Calculated properties

## Ti4CoNi [P4/mmm]
r²SCAN results
B_0: 146 GPa

## Rb2Zn3S4 [Ibam]
r2SCAN+rVV10 results
modulus of rigidity: 19 GPa
Young's modulus (Y): 49 GPa

## Hf2NbWN2 [P4mm]
r²SCAN results
calculated density: 13.41 g/cm3
crystal binding energy relative to isolated atoms: 7.33 eV atom⁻¹
electronic DOS g(E_F): 0.48 per eV per atom

## NaTlBi2 [P4/mmm, No. 123]
r2SCAN+rVV10 results
formation energy from the elements: -0.2 eV atom⁻¹

## TlAuS2 [P4/mbm, No. 127]
HSE06 results
calculated band-gap energy: 0.6 eV

## Eu2SiO4 [Fddd, No. 70]
r²SCAN results
modulus of rigidity: 30 GPa
Young's modulus (Y): 83 GPa

## LiNiSnO4 [Imma, No. 74]
r²SCAN results
calculated minimum vertical gap between the valence and conduction bands: 0.74 eV

## EuAl3B [Pm-3m, No. 221]
r²SCAN results
formation energy from the elements: 0.2 eV atom⁻¹

## Cs2BaBr4 [I-42d, No. 122]
PBE results
total magnetic moment per atom: 0.0 μB per atom

## Co8Ni3Cu3 [R-3m, No. 166]
r²SCAN results
remark: the magnetic order is undecided
largest atomic magnetic moment: 1.97 μB
J_s: 1.28 T
absolute value of the spin polarization at E_F: 66 %
lowest energy among non-FM spin configurations, referenced to FM: 0.0 meV per magnetic atom

## EuMgPtSn [F-43m]
PBE results
formation energy from the elements: -0.6 eV atom⁻¹

## rhombohedral Ba2BiTaO6
DD-r2SCANH with spin-orbit coupling results
calculated band-gap energy: 3.5 eV
measured: Ba2BiTaO6 (R-3): band gap 3.2 eV (film, 40 nm, optical absorption)

## SrMnF5 [Immm, No. 71]
r2SCAN+U results
largest atomic magnetic moment: 3.25 μB
J_s: 0.00 T
lowest energy among non-FM spin configurations, referenced to FM: -27 meV per magnetic atom

## Tl4Pb3Se5 [R-3m]
r2SCAN+rVV10 results
calculated band-gap energy: 0.0 eV

## Sc2Hf5O13 [P1, No. 1]
PBE results
calculated band-gap energy: 4.1 eV

## SrCaPd [R3m]
r²SCAN results
cell volume per atom: 35 Å³/atom

## NaMnN2 [I-42d, No. 122]
r²SCAN results
calculated density: 3.45 g/cm3
crystal binding energy relative to isolated atoms: 3.77 eV atom⁻¹
electronic DOS g(E_F): 0.267 per eV per atom

## YScF6 [Fm-3m]
r²SCAN results
calculated band-gap energy: 7.6 eV

## Ac2NiVO6 [C2/m, No. 12]
r2SCAN+U results
largest atomic magnetic moment: 1.68 μB
J_s: 0.28 T
lowest energy among non-FM spin configurations, referenced to FM: 2 meV per magnetic atom

## Ba(NH2)2 [I41/amd]
r²SCAN results
calculated density: 2.77 g/cm3
E_hull (compound itself excluded from the hull): -75 meV atom⁻¹
crystal binding energy relative to isolated atoms: 3.59 eV atom⁻¹
measured: Ba(NH2)2 (Cc): density 3.38 g/cm³ (pycnometry)

## B2 TiZn [Pm-3m]
r²SCAN results
total magnetic moment per atom: 0.0 μB per atom

## K2TlAc3Se6 [C2/m, No. 12]
r2SCAN+rVV10 results
formation energy from the elements: -1.9 eV atom⁻¹

## Na2ThN2 [P-3m1]
r²SCAN results
formation energy from the elements: -0.9 eV atom⁻¹

## CaMo2O4 [Fd-3m, No. 227]
r2SCAN+U results
largest atomic magnetic moment: 1.77 μB
J_s: 0.00 T
lowest energy among non-FM spin configurations, referenced to FM: -81 meV per magnetic atom